According to r2SCAN meta-GGA, CoPO4 (space group Cmcm) has a maximum local magnetic moment of 2.92 μ_B, a magnetic polarization J of 0.00 T and an energy change from FM to the most stable non-FM ordering of -39 meV per magnetic atom. When CoPO4 (Pnma) is measured, the ordered moment is 3.1 μB (for Co, neutron powder diffraction). At the r2SCAN+rVV10 level, Ba3GeO (space group Pnma) shows an average surface energy of the equilibrium crystal shape of 0.61 J m-2, a Wulff area fraction of the main facet family of 62 %, a flatness of the crystal's equilibrium form of 1.02, a crystal elongation from the Wulff construction of 1.04, a Wulff crystal sphericity of 0.92 and an energy of formation for a particle 5 nanometres in size of -1.412 eV/atom.